Computed values

CdSb2O6 (space group P-31m), Mo substituting for Sb, 1 in 6 by DFT (LDA) → theoretical maximum gap around the Fermi energy 1.875 eV, theoretical ε(lowest unoccupied) − ε(highest occupied) 0.000 eV; vs observed: undoped CdSb2O6 (P-31m): band gap 3.48 eV (powder, diffuse reflectance)
As1 In6 P5 (space group P4̄m2), C_P (site 2 of 3), 1 in 10 by hybrid DFT (HSE06) → theoretical maximum gap around the Fermi energy 1.047 eV, theoretical ε(lowest unoccupied) − ε(highest occupied) 0.000 eV
S4 Se2 Sn3, As_Se in a sheet, 16.7% As by PBEsol+D3(BJ) → theoretical maximum gap around the Fermi energy 0.614 eV, theoretical ε(lowest unoccupied) − ε(highest occupied) 0.000 eV
ordered Sn₀.₂Ge₀.₈Se₀.₈Te₀.₂ (space group Cm) by r²SCAN0 (remark: doubtful) → theoretical maximum gap around the Fermi energy 1.014 eV, theoretical ε(lowest unoccupied) − ε(highest occupied) 1.014 eV